Computed values

LuCd4O(BO3)3 in Cm was studied in HSE06, where its calculated smallest direct gap equals 3.84 eV. Within revPBE+D3, orthorhombic potassium peroxide in Cmce is found to have a calculated electronic band gap of 2.66 eV. Experimentally, K2B4O7 (phase not stated) has a formation enthalpy of -3326.3 kJ/mol (298 K). Within revTPSS, triclinic potassium tetraborate in P-1 is found to have a formation energy per atom of -2.39 eV/atom. Within HSEsol, Ba3Bi2TeO9 in P-3c1 is found to have a formation energy per atom of -2.00 eV/atom. red bronze KMo3O9 in C2/m was studied in vdW-DF3-opt2, where its net magnetic moment μ equals 0.00 μB per atom. In the lab, CaSi2B2O8 (Pnma) shows a volume of 10.46 Å³/atom (diffraction). Within LDA, orthorhombic CaSi2B2O8 in Pnma is found to have a cell volume per atom of 10.1 A^3/atom. Experimentally, CeNiC2 (Amm2) has an ordered moment of 0.25 μB (orthorhombic CeNiC2 type, for Ce, neutron diffraction). Within r2SCAN+D3, orthorhombic CeNiC2 in Amm2 is found to have a spin moment per Ce atom of 0.74 μB. As measured, ErAu (Pm-3m) has a = 3.535 Å (diffraction). B2 ErAu was studied in vdW-DF-cx, where its lattice parameter a equals 3.514 Å. As measured, ScNi2 (Fd-3m) has a formation enthalpy of -129 kJ/mol, or -0.4457 eV/atom (powder, direct synthesis calorimetry). ScNi2 in Fd-3m was studied in vdW-DF2, where its formation energy per atom equals -0.55 eV/atom. Within r2SCAN, linnaeite (tricobalt tetrasulfide) is found to have a calculated electronic band gap of 0.48 eV. When CaMg(CO3)2 (R-3) is measured, the refractive index is 1.622 (dolomite, single crystal, at 589 nm, mean of principal indices) and the size of the birefringence is 0.179 (dolomite, at 589 nm, uniaxial negative). dolomite CaMg(CO3)2 in R-3 was studied in PBE+D3 (remark: of the electrons alone, at long wavelengths), where its refractive index equals 1.67 and its birefringence δ equals 0.189. Experimentally, V2AlC (P63/mmc) has a formation enthalpy of -188.3 kJ/mol, or -0.4879 eV/atom (298 K, from measured equilibrium temperature). 211 MAX phase vanadium aluminum carbide was studied in PBEsol, where its formation energy per atom equals -0.57 eV/atom. In experiments on GeSe (Pnma), a = 10.79, b = 3.82, c = 4.38 Å (diffraction, on the paper's own axes). Within revTPSS, orthorhombic germanium monoselenide is found to have a lattice parameter a of 10.784 Å, a unit-cell edge length b of 3.858 Å and a unit-cell parameter c of 4.341 Å. When BaSe (Fm-3m) is measured, the zone-centre TO phonon is 100 cm⁻¹. rock-salt barium selenide in Fm-3m was studied in BEEF-vdW, where its zone-centre transverse optical phonon frequency equals 99.0 cm^-1. When Ba5In4Te4S7 (Imm2) is measured, the volume is 31.43 Å³/atom (293 K, diffraction). Within revPBE+D3, orthorhombic Ba5In4Te4S7 in Imm2 is found to have a cell volume per atom of 30.9 A^3/atom. Within PBE+U, hexagonal Fe2BP3O12 in P6_3/m is found to have a calculated smallest direct gap of 2.34 eV.